DFT results

optB88-vdW predicts that monoclinic Rh-Cu-Al compound RhCu$_3$Al$_8$ (space group C2, monoclinic) (+1.2% biaxial strain in the (001) plane) has a DOS within ~0.4 eV of E$_F$ of 0.361 states/eV per atom.

When ZrS (P4/nmm) is measured, the volume is 19.88 Å³/atom (diffraction). MS2 predicts that tetragonal zirconium monosulfide (space group P4/nmm, tetragonal) has a V/N of 17.8 Å^3/atom.

MACE-MPA-0 (machine-learned potential) gives orthorhombic La-Ni-Ga-Al compound La$_2$Ni$_2$Ga$_3$Al (space group Amm2, orthorhombic) (-1.5% biaxial strain in the (010) plane) a V/N of 19.9 Å^3/atom.

Experimentally, unstrained BaTiO3 (P4mm) has a band gap of 3.1 eV (bulk). RPBE predicts that tetragonal barium titanate (space group P4mm, tetragonal) (-2.4% biaxial strain in the (001) plane) has a theoretical energy band gap of 1.81 eV.